Q: What does r2SCAN give for Ba2Mg3Si4 (C2/m) (elements: metals)?
A: The lowest antisite pair formation energy is 1.22 eV.

Q: What does r2SCAN give for a (012)-oriented surface of manganese cobalt boride (MnCo3B4) (Pm)?
A: The specific surface energy is 2.04 J/m^2.

Task: estimate the r2SCAN result for barium lanthanum copper telluride (BaLaCuTe3) (Cmcm).
Answer: density 5.90 g/cm3, energy above the convex hull of competing phases -16 meV/atom and cohesive energy (E_coh) 4.31 eV atom⁻¹

Task: estimate the r2SCAN result for the Li-Pd-Pt compound Li2PdPt (R3m).
Answer: volume 13.6 Å³ per atom

Task: estimate the r2SCANh result for Be15SnTe8S8 (C2).
Answer: theoretical band gap with SOC 1.56 eV, density 4.20 g/cm3 and energy above the convex hull of competing phases 146 meV/atom

Q: What does PBEsol give for calcium platinum germanide (CaPtGe) (Pnma)?
A: The volume is 19.2 Å³ per atom.
In the lab, it shows a volume of 19.59 Å³/atom (diffraction).

Task: estimate the r2SCAN result for an interstitial Ne atom in platinum silicide (Pt3Si2) (Cmcm) (remark: with the framework broken).
Answer: Ne binding energy (one added atom) -2.94 eV

Task: estimate the a hydrogen-like model (on r2SCAN's band mass) result for an interstitial Al atom in BeZnGe2As4 (I-42m) (remark: a hydrogen-like estimate).
Answer: donor ionisation energy EC − ED calculated with HSE06 0.01 eV and distance of the deepest charge transition level from the closer band edge, calculated with HSE06 0.10 eV

Q: What does r2SCAN give for HfAu4 (Pnma)?
A: The equilibrium crystal shape (ECS) elongation is 1.01, the flatness of the minimum-surface-energy crystal shape is 1.02, the Wulff area fraction of the main facet family is 18 %, the area-weighted mean surface energy from the Wulff construction is 1.30 J/m^2, the energy of formation of a 5 nm nanocrystal is -0.249 eV atom⁻¹ and the Wulff shape sphericity Ψ is 0.94.

Task: estimate the r2SCAN result for Tl5CeS4 (C2/m).
Answer: compression modulus 19 GPa

Q: What does r2SCAN, from the Fermi surface give for the Mg-Ni compound MgNi (Pm-3m)?
A: The average plasma frequency ωp is 6.26 eV.

Task: estimate the HSE06 result for samarium mercury oxide (Sm2HgO4) (C2/m).
Answer: E_f -2.67 eV atom⁻¹

Task: estimate the r2SCAN result for a (121)-oriented surface of γ-dicalcium silicate (Pnma).
Answer: specific surface energy 1.19 J/m^2

Task: estimate the HSE06 result for Zn2GeSiN4 (Pmn21).
Answer: theoretical energy gap 3.48 eV

Task: estimate the HSE06 result for Ag2SiP2 (I-42d).
Answer: E_f 0.08 eV atom⁻¹

Task: estimate the r2SCAN+rVV10 result for ordered PbBr0.5Cl1.5 (C2/m).
Answer: density 5.14 g/cm3, energy above the convex hull of competing phases 81 meV/atom and cohesive energy (E_coh) 3.23 eV atom⁻¹

Task: estimate the r2SCAN result for Cu3Ga (Pmmn).
Answer: volume 12.1 Å³ per atom

Task: estimate the r2SCAN result for Er2Te4O11 (C2/c).
Answer: optical permittivity ε_opt 4.43, min ω_opt(Γ) 40 cm⁻¹ and top of the phonon spectrum at Γ with the LO–TO correction applied 817 cm⁻¹

Task: estimate the r2SCAN result for a (100)-oriented surface of titanium(IV) carbonate (Pa-3).
Answer: specific surface energy 0.69 J/m^2

Task: estimate the r2SCAN result for the (10-12) surface of BaAl2Ge2 (P-3m1).
Answer: electron work function 2.69 eV

Task: estimate the r2SCAN result for a (11-21)-oriented surface of scandium manganese silicide (ScMnSi) (P-62m).
Answer: specific surface energy 1.59 J/m^2

Q: What does r2SCAN give for the W-Cr compound WCr2 (I4/mmm) (spin polarization neglected)?
A: The E_f is 0.23 eV atom⁻¹.

Q: What does derived from a search for surface states (r2SCAN) give for barium gold scandium oxide (Ba2AuScO4) (P4/mmm) (remark: may differ on a face or cut of like energy)?
A: The surface-to-bulk band gap ratio (semilocal DFT) is 75 %.

Q: What does r2SCAN give for a (111)-oriented surface of Fe-Co compound FeCo3 (Pm-3m) (remark: on (111), O next to Fe, H to Co)?
A: The energy of dissociatively adsorbed H2O with adjacent fragments, using the r²SCAN functional is -0.72 eV.

Q: What does HSE06 give for spinel magnesium scandium sulfide?
A: The theoretical Eg (direct) is 2.63 eV.
In experiments on it, the band gap is 3.0 eV (powder, 300 K, optical).

Q: What does r2SCAN+rVV10 give for the Ra-Ag compound RaAg (P63/mmc)?
A: The volume is 43.3 Å³ per atom.

Q: What does r2SCAN give for the Hf-Rh-Ga compound HfRhGa2 (Cmcm)?
A: The shear modulus is 64 GPa and the E is 170 GPa.

Task: estimate the r2SCAN+rVV10 result for CdZn2O3 (Cc).
Answer: E_f -1.49 eV atom⁻¹

Task: estimate the r2SCAN result for a (110)-oriented surface of Ce-Rh-Zn compound CeRhZn2 (Cmcm).
Answer: electron work function 2.26 eV

Task: estimate the r2SCAN result for scandium tantalum nitride (Sc3TaN4) (Cmmm).
Answer: volume 11.0 Å³ per atom

Q: What does r2SCAN+rVV10 give for a (01-18)-oriented surface of holmium selenide (Ho4Se3) (R-3m)?
A: The specific surface energy is 0.80 J/m^2.

Task: estimate the r2SCAN result for a (310)-oriented surface of praseodymium neodymium silicide (Pr2NdSi2) (P4/mbm).
Answer: electron work function 3.17 eV